DFT results

MgCd$_{5}$S$_{4}$Te$_{2}$ (P1) by HSE06 => enthalpy of formation -0.8 eV atom⁻¹
AgCuAl$_{2}$Se$_{4}$ (I$\bar{4}$2m) by PBEsol (remark: without LO-TO splitting) => highest optical phonon frequency at Γ 378 1/cm
BeO (beryllium monoxide) (Pm$\bar{3}$n), at 10 GPa by PBEsol => V/N 8 A^3/atom [experiment: BeO (P63mc) at ambient pressure: volume 6.90 Å³/atom (diffraction)]
YPdAs (F$\bar{4}$3m), on the lattice of YPdSb by M06 => computed bandgap energy 0.9 eV
SrGaTlS$_{4}$ (P4/nbm) by LDA => CBM effective mass 0.28 m_0
W$_{2}$Ru$_{5}$Ir (Amm2) by PBEsol => Debye temperature from elastic constants 488.6 K
GaAl2N3 (I-4m2), +1.6% uniaxial strain along [100] by PBEsol => V/N 11 A^3/atom
LaRu$_{2}$SiAs (I4mm) by optB88-vdW => enthalpy of formation -0.8 eV atom⁻¹
KSc2NbO6 (C2/m) by r2SCAN+D3(BJ) => direction-averaged optical dielectric constant 4.271, static refractive index n(0) averaged over directions 2.067
Fr2RbH3 (I4/mmm), -3% biaxial strain in the (100) plane by revTPSS => V/N 30 A^3/atom
La$_{2}$IrNi$_{2}$ (Immm) by PBEsol => bulk modulus B$_{0}$ 108 GPa
orthorhombic barium silicide, +1.6% biaxial strain in the (010) plane by PBEsol => minimum optical phonon frequency ω$_{min}$ at the Γ point (imaginary modes negative) 53.75 1/cm
RbPbI$_{3}$ (rubidium triiodoplumbate) (I4/mcm) by LDA => computed direct gap E$_{g}$,dir 1.423 eV
Sr2BN2H (R-3m) by r2SCAN => enthalpy of formation -1.1 eV atom⁻¹
ZnAlBTe4 (I-4) by PBEsol => c$_{33}$ 58.58 GPa, c$_{44}$ 33.68 GPa, ν (Hill average) 0.281, v$_{L}$ (polycrystal) 3.624 km/s, v$_{t}$ (polycrystal) 1.999 km/s, Debye temperature from elastic constants 219.7 K
HfGe (Fm-3m) by r2SCAN => electron mean free path at 300 K 13.37 nm
KNa$_{2}$PO$_{3}$S (Cm) by MACE-MPA-0 (machine-learned potential) (remark: without LO-TO splitting) => highest optical phonon frequency at Γ 996 1/cm
alpha-divanadium pentoxide by HSE06+D3(BJ) => computed bandgap energy 3.5 eV [experiment: optical gap 2.08 eV (orthorhombic Pmmn, powder, 300 K, UV-vis diffuse reflectance)]
InGa$_{3}$SbAs$_{3}$ (Pm) by r2SCAN (remark: doubtful: the gap is so narrow that the bands may be inverted) => CBM effective mass 0.03 m_0
Mg4IrCu3 (P4/mmm) by PET-MAD-S 1.6 (machine-learned potential) => V/N 15 A^3/atom
CuAlSnSe$_{4}$ (I$\bar{4}$), -1% biaxial strain in the (001) plane by HSE06 => V/N 25 A^3/atom
SnS$_{2}$ (stannic sulfide) (I$\bar{4}$2d) by PBEsol => V/N 28 A^3/atom
Sr$_{4}$Mn$_{4}$Sn$_{3}$Ge (I4mm) by r2SCAN (remark: not the ground state) => density of states N(E) averaged over approximately E$_{F}$ ± 0.4 eV 0.417 states/eV per atom, spin polarisation near the Fermi level -19.59 %, largest on-site spin moment 4.305 μB
Sc$_{2}$InAlN$_{4}$ (R$\bar{3}$m) by PBEsol => orientationally averaged effective hole mass (harmonic average) 0.627 m_0
HfZrTaNb5S12 (P1) by PBEsol (remark: doubtful: the gap is so narrow that the bands may be inverted) => CBM effective mass 0.42 m_0
HgTe (mercury(II) telluride) (P6$_{3}$/mmc) by PBEsol (remark: without LO-TO splitting) => highest optical phonon frequency at Γ 98 1/cm [experiment: HgTe (zinc blende, F-43m): highest zone-centre phonon 116 cm⁻¹ (film, 1.5 K, resonant Raman scattering)]
Mg$_{6}$Te$_{5}$S (Pm) by r2SCAN+D3(BJ) => CBM effective mass 0.26 m_0
BaSrLa2Se6 (Cm) by PBEsol => static k value 13
CdSnZn$_{2}$Te$_{4}$ (C2/m) by LDA => V/N 25 A^3/atom
SrTaF$_{7}$ (P2$_{1}$/m) by SevenNet-0+D3(BJ) (machine-learned potential) => enthalpy of formation -3.5 eV atom⁻¹
TiNb$_{2}$Mo$_{5}$ (I4/mmm) by PBEsol => V/N 16 A^3/atom
SrPb2SnTe4 (P4/mmm) by PBEsol => orientationally averaged effective hole mass (harmonic average) 0.135 m_0, G$_{VRH}$ 23.95 GPa, polycrystalline Young's modulus (Hill) 60.42 GPa, c$_{11}$ 77.04 GPa, c$_{12}$ 46.10 GPa